Simulation summary

Within harmonic transition-state theory on optB88-vdW//rev-vdW-DF2, the elementary step Al(iPr-MeAMD)Cl2* → AlCl2* + iPr-MeAMD* over CoAl(110) with mixed Al/Co termination (iPr-amd: N,N'-diisopropylacetamidinate) (remark: the same calculation in rev-vdW-DF2 missed its lab check on barriers) is found to have a 300 °C reverse rate constant per site at unit coverages, log10(k/s⁻¹) of 12.1 and a log10 of the reactive uptake coefficient per gas-surface collision at T = 300 °C of 0.0.
Within r2SCAN+rVV10//rev-vdW-DF2, the reaction MoO2Cl2(g) + 3/2 N2H4(g) → Mo(s) + 3/2 N2(g) + 2 HCl(g) + 2 H2O(g) (remark: this method missed its lab check, putting depositions too far uphill) is found to have a ZPE-uncorrected reaction energy (electronic energies only) of 0.23 eV, a Gibbs free energy change at 200 °C for gaseous reactants and products each at 1 bar of -2.06 eV, a Gibbs free energy change at 300 °C for gaseous reactants and products each at 1 bar of -2.46 eV and a Gibbs free energy change at 400 °C for gaseous reactants and products each at 1 bar of -2.87 eV.
Interstitial Be in HfZrO4 [Pc] (an ordered alloy, in the lowest form on its migration path) was studied in PBEsol (remark: a rival form or path lies close; not checked against measurements), where its relaxation volume in charge state +2 with the Fermi level at the valence band maximum equals 3.6 Å³ and its V_rel (q = +2, EF = CBM) equals 8.1 Å³.
Within PBE0-D3(BJ)//ωB97X-D3(BJ), the reaction ZrF3Cl(g) + e⁻ → ZrF2Cl⁻(g) + F(g) (remark: not checked against measurements) is found to have an Eth (thermochemical, 0 K) of 5.49 eV.
H atom transfer from adsorbed Mo(OH) to the Si-terminated Mo5Si3(110) surface, leaving MoO* was studied in harmonic transition-state theory on r2SCAN+rVV10//rev-vdW-DF2 (remark: the same calculation in rev-vdW-DF2 missed its lab check on barriers; the barrier may be too low, as DFT didn't follow the whole path), where its log10 of the rate constant of the forward reaction in s⁻¹ at 200 °C equals 0.9, its log10 of the rate constant of the forward reaction in s⁻¹ at 300 °C equals 2.9, its log10 of the rate constant of the forward reaction in s⁻¹ at 400 °C equals 4.4 and its 300 °C reverse rate constant per site at unit coverages, log10(k/s⁻¹) equals 1.4.
Within LC-ωPBE-D3(BJ)/SMD//B3LYP-D4 with no outer waters, the aqueous equilibrium [RuF(H2O)5]²⁺ + F⁻ ⇌ [RuF2(H2O)4]⁺ + H2O (remark: the same calculation in ωB97M-V/SMD missed its lab check; the method's mean absolute error on like measurements is 8.8 log units) is found to have a log10 of the stability constant at 25 °C of 17.5.
a single Mo adatom on Ta(110) with Cr in a quarter of its top layer was studied in transition-state theory on RPBE with PBEsol's prefactor (remark: not checked against measurements; the added element's arrangement is assumed; the prefactor is assumed, and may be tenfold off), where its rate per path of the adatom exchange mechanism with a surface-layer atom at 25 °C equals 0.00049 s⁻¹, its rate per path of the adatom exchange mechanism with a surface-layer atom at 100 °C equals 0.70 s⁻¹, its rate per path of the adatom exchange mechanism with a surface-layer atom at 250 °C equals 2700 s⁻¹ and its rate per path of the adatom exchange mechanism with a surface-layer atom at 400 °C equals 270000 s⁻¹.
Within r2SCAN+rVV10, non-polar orthorhombic (Pbcn) HfO2 with Sc on 6.25% of the cation sites, compensating vacancies on 1.56% of the O sites and uncompensated vacancies on 1.56% of the O sites (stress-free, one quasi-random Hf30Sc2O62 cell) (remark: not checked against measurements) is found to have a short lattice constant of the pseudocubic cell of 4.913 angstrom, a length of the middle pseudocubic axis of 5.196 angstrom and a long-axis lattice parameter of the pseudocubic cell of 5.678 angstrom.
the gas-phase reaction HfF(OH)3 → Hf(OH)3 + F was studied in r2SCAN-D4//PBE0-D3(BJ) (remark: not checked against measurements), where its bond dissociation enthalpy at 298 K equals 659.0 kJ/mol.
Within rev-vdW-DF2, the HfCl4 adsorption complex on clean Pt(111) (molecularly adsorbed at 0.94 per nm²) is found to have a minimum Hf-Pt distance between adsorbate Hf and surface Pt of 2.55 angstrom.
a substrate-free film of 6 cation layers cut parallel to (10-10) from a wurtzite-type ZnO crystal (P63mc) (clean film held at +2% biaxial lattice strain) was studied in r2SCAN+rVV10 (remark: not checked against measurements), where its average cation Bader charge in cation layer 1 from the surface (averaged over both surfaces) equals 1.25 e, its average cation Bader charge in cation layer 2 from the surface (averaged over both surfaces) equals 1.26 e and its average cation Bader charge in cation layer 3 from the surface (averaged over both surfaces) equals 1.26 e.
the reaction Ta(CH3O)5(g) + Si2Cl6(g) → TaSi2(s) + 5 CO(g) + 9/2 H2(g) + 6 HCl(g) was studied in ωB97M(2) with measured sublimation enthalpies and rev-vdW-DF2's formation energy of the solid (remark: the same calculation in ωB97M-V missed its lab check), where its ΔH(298 K) of reaction equals 11.76 eV.
Within a collision-limit estimate on r2SCAN-D4//PBE0-D3(BJ), the gas-phase reaction InMe(OMe)2 → In(OMe)2 + Me (remark: not checked against measurements) is found to have a log10 of an upper bound on the high-pressure rate constant in s⁻¹ at 200 °C of -7.2, a log10 of an upper bound on the high-pressure rate constant in s⁻¹ at 300 °C of -2.9 and a log10 of an upper bound on the high-pressure rate constant in s⁻¹ at 400 °C of 0.1.
An In atom (bonded to 5 O; 2.98 Å from the defect) at an O vacancy (charge +2; the missing O was bonded to 1 In, 1 Ga and 1 Zn; nearest metals In at 2.1 Å, Ga at 2.3 Å, Zn at 2.4 Å, In at 3.0 Å and In at 3.4 Å) in amorphous InGaZnO4 was studied in LAK on r2SCAN geometries (remark: such values missed their lab check, which had only other elements; a learned potential made the glass), where its ¹¹⁵In NMR quadrupolar coupling parameter C_Q equals 233 MHz.
MgO in the rock-salt structure with Be occupying 8 of the 16 Mg sites in the cell (P1, one SQS, σij = 0, pseudocubic frame with a ≤ b ≤ c) was studied in PBEsol (remark: not checked against measurements; the rock-salt cell is probably only metastable), where its a equals 4.091 angstrom, its cell parameter along the b axis equals 4.096 angstrom, its unit cell parameter c equals 4.297 angstrom, its formula unit volume Vfu equals 17.96 Å³ and its maximum deviation of the cell angles from 90° equals 3.5 deg.
substitutional F at the O site in a-InGaZnO with In:Ga:Zn = 3:1:2 (q = +1, μ3-fluoride, Zn–F = 2.02 Å, In–F = 2.13 and 2.18 Å) was studied in r2SCAN (remark: a learned potential made the glass), where its highest harmonic vibrational frequency of the defect atoms (host fixed) equals 436 cm-1 and its net atomic charge of that F from Bader analysis equals -0.79 e.
a single gas-phase pair of neutral Ni and Tc atoms (lowest state found, referenced to the free atoms) was studied in scalar-relativistic CCSD(T) (remark: not checked against measurements; less sure, as one determinant describes the pair poorly), where its pair interaction energy at an interatomic distance of 0.8 Å equals 308.4 eV, its pair interaction energy at an interatomic distance of 0.9 Å equals 181.6 eV, its pair interaction energy at an interatomic distance of 1 Å equals 109.1 eV, its pair interaction energy at an interatomic distance of 1.1 Å equals 65.74 eV, its pair interaction energy at an interatomic distance of 1.2 Å equals 39.43 eV and its pair interaction energy at an interatomic distance of 1.3 Å equals 23.47 eV.
Within PBEsol, Zr-alloyed CaTiO3 perovskite with 1 Zr on the Ti sublattice per 8 formula units (stress-free, space group P1, pseudocubic axes a ≤ b ≤ c, single domain at 0 K and fixed strain) (remark: the same calculation in r2SCAN+rVV10 missed its lab check; the cell is polar, so this may be a frozen ferroelectric's response; r2SCAN+rVV10 overestimates undoped CaTiO3's permittivity) is found to have a smallest eigenvalue of the static dielectric tensor of 109, a middle eigenvalue of ε_static of 122 and a static dielectric constant εs (largest principal component) of 166.
the reaction cyclo[CCHCCHCH]* → CHCCHCHC* on N-terminated ε-TaN(10-11) was studied in optB88-vdW//rev-vdW-DF2 (remark: not checked against measurements), where its ΔrE for separately adsorbed species equals -0.30 eV.
Within ωB97X-D3(BJ), the product complex of the gas-phase abstraction RuCl4 + H → RuCl3 + HCl (doublet) (remark: spin-contaminated) is found to have a net charge of the first reactant fragment from Hirshfeld population analysis of -0.15 e and a net unpaired spin population on the atoms from the first reactant of 1.00.
a lone Cr atom on a free-standing graphene membrane with a 21.8° tilt grain boundary consisting of pentagons and heptagons (as adsorbed) was studied in r2SCAN+rVV10 (remark: this method missed its lab check), where its perpendicular distance from the mid-plane of the sheet equals 1.63 angstrom.
W on Ga's site in beta-Ga2O3 [C2/m] (on the Ga site with 6 O neighbours at a mean 2.00 Å, net spin 1 μB at charge +2 and 2 μB at charge +1) was studied in r2SCAN (remark: such values missed their lab check), where its ΔE_rel at q = +2, initial geometry q = +1 equals 0.95 eV, its Huang-Rhys parameter for charge state +2, from the relaxed geometry of charge state +1 equals 18, its effective phonon energy ħΩ in charge state +2, along the +2/+1 configuration coordinate equals 45 meV and its effective phonon energy ħΩ in charge state +1, along the +2/+1 configuration coordinate equals 44 meV.
SrNi2Ge [P63/mmc, #194] (r2SCAN-optimized geometry) was studied in PBEsol + Boltzmann transport with a constant mean free path (remark: not checked against measurements), where its orbital magnetoresistance with the field perpendicular to the current (three-axis average, field × mean free path = 100 T nm) equals 1.4 %, its orbital magnetoresistance with the field perpendicular to the current (three-axis average, field × mean free path = 1000 T nm) equals 22 %, its longitudinal orbital magnetoresistance Δρ/ρ at Bℓ = 100 T nm, averaged over three axes equals 0.64 % and its longitudinal orbital magnetoresistance Δρ/ρ at Bℓ = 1000 T nm, averaged over three axes equals 5.7 %.
Within optB88-vdW//rev-vdW-DF2, (CH3)2NNH2* → N(CH3)2* + NH2* on Ru(0001) (remark: not checked against measurements) is found to have a ΔrE for separately adsorbed species of -1.44 eV.
The reaction O-H* + Ru(tmm)(CO)3 → O-Ru(CO)3(tmm·H)* (Ru(tmm)(CO)3 = tricarbonyl(trimethylenemethane)ruthenium) on amorphous Al2O3 with 7.2 OH per nm² (1.11 nm² cell) was studied in HSE06-D3(BJ)//r2SCAN+rVV10 (remark: r2SCAN+rVV10 missed its lab check on barriers; a lower path may exist; one patch of a glass that a learned potential made; the slab has a lower form), where its ETS − EIS, with the adsorbed state as initial state (IS) equals 1.08 eV and its transition-state energy referenced to the reactants at infinite separation equals 0.24 eV.
Within HSE06 on r2SCAN geometries, an O atom (bonded to 3 Ga; 3.96 Å from the defect) at interstitial H (charge +1; as a hydroxyl; nearest metals Ga at 2.4 Å, Ga at 2.5 Å, In at 2.6 Å, In at 2.9 Å and In at 3.1 Å) in amorphous In-Ga mixed oxide with a molar In-to-Ga ratio of 1:2 (remark: such values missed their lab check; a learned potential made the glass) is found to have a ¹⁷O quadrupolar coupling constant C_Q of 6.61 MHz.
Within r2SCAN, Si-site N in zinc-blende SiGe (an ordered alloy, charge +1, Td symmetry, local vibrational mode: the only one, 3-fold degenerate) is found to have a mode kinetic energy fraction on the defect N of 0.60, a maximum kinetic energy distribution (KED) fraction among the 4 germanium atoms 2.14 Å from the defect's nitrogen of 0.02, a mode KE fraction on one Ge at 2.14 Å from defect N (2nd highest of 4 values) of 0.02, a kinetic energy fraction of the mode localised on the 3rd largest contributor of the 4 Ge neighbours at 2.14 Å from the defect N of 0.02 and a mode KE fraction on one Ge at 2.14 Å from defect N (4th highest of 4 values) of 0.02.
Within CCSD(T)//ωB97X-D3(BJ), the process TaCl2I(g) + e⁻ → TaCl2(g) + I⁺(g) + 2e⁻ (remark: not checked against measurements; includes a large, rough spin-orbit shift; a ground state's spin is unsure) is found to have an Eth (thermochemical, 0 K) of 13.48 eV.
polar orthorhombic (Pca21) ZrO2 with Y on 6.25% of the cation sites and compensating vacancies on 1.56% of the O sites, with the dopants filling adjacent cation planes in turn, normal to the polar phase's b axis (stress-free, Zr30Y2O63 cell, single domain, axis 1 the long one and 3 along the polarization as counted from fluorite) was studied in r2SCAN+rVV10 (remark: not checked against measurements), where its piezoelectric stress coefficient e33 equals -1.72 C/m2, its piezoelectric stress coefficient e31 equals -1.45 C/m2, its piezoelectric stress coefficient e32 equals -1.94 C/m2, its piezoelectric stress coefficient e15 equals -0.21 C/m2 and its piezoelectric stress coefficient e24 equals 0.71 C/m2.
the elementary step *Al(N(CH3)2)(Me-amd) → *Al(Me-amd) + *N(CH3)2 over Al/Ir-terminated IrAl(110) (Me-amd: N,N'-dimethylacetamidinate) was studied in optB88-vdW//rev-vdW-DF2 (remark: the same calculation in rev-vdW-DF2 missed its lab check), where its ETS − EIS, with the adsorbed reactant as initial state equals 0.98 eV.
Within PBE0-D3(BJ)//ωB97X-D3(BJ), the gas-phase dissociative electron attachment e⁻ + Zn(OEt) → Zn + OEt⁻ (remark: not checked against measurements) is found to have an Eth (thermochemical, 0 K) of -0.38 eV.
As measured, Li3Pd (Fm-3m) has a = 6.187 Å (diffraction). Within r2SCAN, Li3Pd [Fm-3m] is found to have an a of 6.142 angstrom.